DFT results

## D019 Fe$_{3}$Ge [P6$_{3}$/mmc]
DFT (r2SCAN) results
DOS within ~0.2 eV of E$_{F}$: 0.530 states/eV per atom
spin polarization ratio near the Fermi energy: -12.49 %
largest local magnetic moment (spin contribution): 2.485 μ_B
experiment: ordered moment = 2 μB (hexagonal kagome, Mn3Sn type, for Fe)

## Al$_{3}$AsSb$_{2}$(100) [I-4m2], film 6.4 angstroms in thickness
hybrid DFT (HSE06) results
surface energy: 0.70 J m-2

## TaZn$_{8}$(100) [I4/mmm], film 12.3 angstroms in thickness
PET-OMat-S (machine-learned potential) results
surface energy: 0.80 J m-2

## K2PdS2 [Cmc21], (010) surface, 5.7 Å film
DFT (r2SCAN) results
EA: 1.63 eV

## Ta$_{3}$Mo(100) [I4/mmm], film 11.5 angstroms in thickness
DFT (r2SCAN) results
work function φ: 4.76 eV

## Hf3Ta3NbC7 [I4mm]
DFT (PBEsol) results
DOS within ~0.4 eV of E$_{F}$: 0.272 states/eV per atom

## Ba3Cu2O6 [I4/mmm]
DFT (PBEsol) results
elastic stiffness coefficient c$_{33}$: 169.0 GPa
elastic stiffness coefficient c$_{44}$: 42.47 GPa
ν$_{H}$: 0.299
longitudinal acoustic velocity (polycrystalline average): 5.104 km/s
transverse acoustic velocity v$_{T}$ in polycrystalline form: 2.732 km/s
elastic Debye temperature θ$_{D}$: 370.2 K

## CsSnBiI5Br [Cc]
PET-OMAD-S+D3(BJ) (machine-learned potential) results
elastic Debye temperature θ$_{D}$: 95.29 K